Simulation summary

B20 cobalt monosilicide(001) slab, 4.4 Å thick film by optB86b-vdW => work function Φ 4.8 eV; vs lab value: CoSi (P213): work function 4.87 eV (polycrystal)
hcp cobalt(0001) slab, 17.8 Å thick film by rSCAN => work function Φ 5.1 eV; vs lab value: work function 5.1 eV (hcp, (0001) face, 300 K, photoemission)
Co1 Cu1 Ni1 Ru1(100) slab (I-4m2), 5.3 Å thick film by r2SCAN => work function Φ 4.9 eV
Hf1 S1 Se1 Te2 Zr1, sheet by PBEsol => work function Φ 5.0 eV
Co2 In1 Sb1(100) slab (P2_1), 14.8 Å thick film by PBEsol => work function Φ 4.2 eV
C1 Hf3 N2(10-10) slab (P6_322), 14.2 Å thick film by PBEsol => work function Φ 3.8 eV
N1 Ta1 Zr1, (100) film, thickness of about 8 Å, with substitution of the outermost Zr by Nb by PBEsol => work function Φ 4.2 eV
Ge1 Pd2 Si1(010) slab (Pmc2_1), 6.2 Å thick film by BLYP => work function Φ 3.9 eV